DFT results

Mg-Ru compound MgRu5 (space group C2/m) by r²SCAN → E_form 0.04 eV atom⁻¹
Y2NiSiO6 (space group P21/c) by HSE (remark: the magnetic order is undecided) → site magnetic moment (max.) 1.71 μB, saturation magnetisation μ_0M_s 0.00 T, FM stabilisation energy against the most favourable competing order 0.0 meV per magnetic atom
MgSn3Te4 (space group Pm-3m), (211) surface by r²SCAN+rVV10 → surface energy per unit area 0.37 J m⁻²
ScInS2 (space group R-3m) by G₀W₀@r²SCAN (with r²SCAN's spin-orbit coupling added) → calculated minimum direct gap minus fundamental gap from G0W0 with spin-orbit coupling 1.43 eV
ScAl35N36 (scandium aluminum nitride) (space group P3m1) by r²SCAN → B0 208 GPa
magnesium metasilicate (space group C2/m) by r²SCAN → clamped-ion permittivity ε∞ computed with the r2SCAN functional 3.01 [lab value: MgSiO3 (Pbca): electronic permittivity 2.66 (along c, 60 K, polarised infrared reflectance)]
Na2RuSbO6 (space group R-3), (01-18) surface by r²SCAN → surface energy per unit area 0.76 J m⁻²
CuMnOSe (space group Pmmn) by HSE06+D3 → crystal density 6.05 g/cm3
Cs3SI (space group Pnma) by r²SCAN → E_form -1.44 eV atom⁻¹
Zn3TeSe2 (space group I-4m2) by r²SCAN+rVV10 → G 28 GPa, Young's modulus E 73 GPa
SnMoO5 (tin molybdenum oxide) (space group C2/c) by r²SCAN+rVV10 → calculated smallest direct gap 2.45 eV
Ca2Cu2Te3 (calcium copper telluride) (space group C2/m) by r²SCAN → cell volume per atom 26.8 Å^3/atom